Calculated properties

- Ca6SnGeO2 (space group Pmma, orthorhombic), (2,2) superlattice: vdW-DF-cx (remark: doubtful: it includes the strain energy of another functional's geometry) formation energy per atom -1.84 eV/atom
- V3Mo3RhGa (space group R-3, rhombohedral), (2,2) superlattice: DFT-r2SCAN formation energy per atom -0.20 eV/atom
- BaFeCoP2 (space group I-4m2, tetragonal): MACE-MPA-0 (machine-learned potential) formation energy per atom -0.83 eV/atom
- Mg2PtCu3 (space group R-3m, rhombohedral): MACE-MPA-0 (machine-learned potential) formation energy per atom -0.37 eV/atom
- CuAuAgIn (space group Pmm2, orthorhombic), (1,1) superlattice: vdW-DF2 (remark: doubtful: it includes the strain energy of another functional's geometry) formation energy per atom 0.20 eV/atom
- HfTiWAl2Ga (space group P2/m), 2 + 2 superlattice: DFT-HSE06 formation energy per atom -0.34 eV/atom
- LaPtGaN (space group P4/nmm, tetragonal): DFT-PBEsol formation energy per atom -1.06 eV/atom
- VPdIr2Pt2 (space group C2/m, monoclinic), (1,1) superlattice: r2SCAN+SOC (remark: doubtful: it includes the strain energy of another functional's geometry) formation energy per atom -0.17 eV/atom
- NaTiS2 (sodium titanium disulfide) (space group P-3m1, trigonal): DFT-r2SCAN formation energy per atom -1.59 eV/atom
- CaWO4 (calcium tungsten oxide) (space group I4_1/a, tetragonal): AM05 (remark: doubtful: it includes the strain energy of another functional's geometry) formation energy per atom -2.58 eV/atom; vs expt.: formation enthalpy -392.5 kcal/mol (298 K)
- BaAu2Al2 (space group P4/nmm, tetragonal): DFT-PBEsol formation energy per atom -0.62 eV/atom
- GaAlSeS, 2D sheet: r2SCAN+D3(BJ) formation energy per atom -0.82 eV/atom
- Tl2Ag2SeS (space group P4mm, tetragonal), (1,1) superlattice: DFT-HSE06 formation energy per atom -0.28 eV/atom
- Ni6CuAu (space group P2/m, monoclinic), (1,1) superlattice: DFT-PBEsol formation energy per atom 0.09 eV/atom
- rock-salt vanadium monocarbide: DFT-r2SCAN (remark: doubtful) formation energy per atom -0.59 eV/atom; vs expt.: formation enthalpy -100.9 kJ/mol (NaCl type)
- TaZn2Tl (space group P4/mmm, tetragonal): DFT-PBEsol formation energy per atom 0.22 eV/atom
- SnS2 (tin(IV) sulfide) (space group I-42d, tetragonal): WC formation energy per atom -0.31 eV/atom; vs expt.: SnS2 (berndtite, P-3m1): formation enthalpy -36.7 kcal/mol
- YCoFeSiGe (space group P-4m2), 1 + 1 superlattice: DFT-r2SCAN formation energy per atom -0.57 eV/atom
- MnCu4ZnIn2 (space group P4/mmm, tetragonal): MACE-MPA-0 (machine-learned potential) (remark: doubtful: it relaxed to a cell whose proportions differ from the given one's by over 8%) formation energy per atom 0.04 eV/atom
- Ti2Co4CuRh (space group P4/mmm, tetragonal), (1,1) superlattice: MACE-MPA-0 (machine-learned potential) formation energy per atom -0.31 eV/atom
- Sr2Sb2O4BrCl (space group P-1, triclinic), (2,2) superlattice: DFT-PBEsol formation energy per atom -2.13 eV/atom
- L12 TiCo3: SOGGA formation energy per atom -0.28 eV/atom
- SrCaMgH6 (space group P3m1), 1 + 1 superlattice: DFT-HSE06 formation energy per atom -0.45 eV/atom
- Pd2TeSeS2 (space group P2_1, monoclinic), (2,2) superlattice: DFT (LDA) (remark: doubtful: it includes the strain energy of another functional's geometry) formation energy per atom -0.27 eV/atom
- ZrNbCN (space group Pmma, orthorhombic): DFT-r2SCAN formation energy per atom -1.21 eV/atom
- MnCo3Al2Ga2 (space group P4mm, tetragonal), (2,2) superlattice: MS2 (remark: doubtful) formation energy per atom -0.41 eV/atom
- BeHgSiGeAs4 (space group P2, monoclinic), (2,2) superlattice: DFT-PBEsol formation energy per atom -0.05 eV/atom
- In2SbAs (space group Cm, monoclinic): DFT-r2SCAN formation energy per atom -0.29 eV/atom
- Sc4FeCo (space group I422, tetragonal): rVV10 (remark: doubtful: it includes the strain energy of another functional's geometry) formation energy per atom -0.19 eV/atom
- ZrRu2SiGe (space group P4/mmm, tetragonal), (1,1) superlattice: rMS-RPBEl (remark: doubtful: it includes the strain energy of another functional's geometry) formation energy per atom -0.65 eV/atom
- rock-salt zinc telluride (space group Fm-3m, cubic): RPA@r2SCAN formation energy per atom -0.28 eV/atom; vs expt.: ZnTe (F-43m): formation enthalpy -119.2 kJ/mol (experimental value from handbooks)
- Sc4Cu2ZnAl (space group R-3m, rhombohedral): DFT (LDA) (remark: doubtful: it includes the strain energy of another functional's geometry) formation energy per atom -0.31 eV/atom